{"compound": "Al8C2S7O", "space_group": "Cm", "method": "HSE06", "cell volume per atom [Å3/atom]": 18.6}
{"compound": "Al5PSb4", "space_group": "I-4", "system": "(001) plane strained biaxially by -1.2%", "method": "r²SCAN", "cell volume per atom [Å3/atom]": 27.1}
{"compound": "Ti2Au2Cu2InAl", "space_group": "P-4m2", "method": "PET-OMat-S (machine-learned potential)", "cell volume per atom [Å3/atom]": 16.1}
{"compound": "Ba3Sb2O8", "space_group": "R-3m", "system": "-2.4% biaxial strain in the (0001) plane", "method": "PBEsol", "cell volume per atom [Å3/atom]": 16.6}
{"compound": "Zn4SSe2Te", "space_group": "P4/mmm", "method": "r²SCAN", "cell volume per atom [Å3/atom]": 19.5}
{"compound": "Sn2Mo2SSe7", "space_group": "P3m1", "method": "rVV10", "cell volume per atom [Å3/atom]": 23.5}
{"compound": "InGa2P3", "space_group": "I-4m2", "system": "under 8 GPa", "method": "GFN1-xTB (tight binding)", "cell volume per atom [Å3/atom]": 21.4}
{"compound": "TiCuAl2", "space_group": "P4/mmm", "method": "r²SCAN", "cell volume per atom [Å3/atom]": 14.5}
{"compound": "TaWCN", "space_group": "Pmn21", "method": "MACE-MPA-0 (machine-learned potential)", "remark": "doubtful: it relaxed to a cell whose proportions differ from the given one's by over 8%", "cell volume per atom [Å3/atom]": 10.5}
{"compound": "CuAgIn2Se2Te2", "space_group": "P1", "method": "r²SCAN", "cell volume per atom [Å3/atom]": 29.1}
{"compound": "pyrite-type PtBi2", "space_group": "Pa-3", "method": "HISS", "cell volume per atom [Å3/atom]": 25.1, "observed": "volume = 25.09 Å³/atom (diffraction)"}
{"compound": "Ni2PtAg3Bi6", "space_group": "R-3", "system": "(0001) plane strained biaxially by -0.5%", "method": "r2SCAN+SOC", "cell volume per atom [Å3/atom]": 23.2}
{"compound": "AgNi2Sn", "space_group": "P4/mmm", "method": "r2SCAN+rVV10", "cell volume per atom [Å3/atom]": 14.2}
{"compound": "Rb2VI3F", "space_group": "Immm", "method": "HSEsol", "cell volume per atom [Å3/atom]": 32.8}
{"compound": "AuCuS", "space_group": "Cmcm", "method": "WC", "cell volume per atom [Å3/atom]": 17.8}
{"compound": "MgCdZn5S7", "space_group": "R3m", "method": "PBEsol", "cell volume per atom [Å3/atom]": 20.4}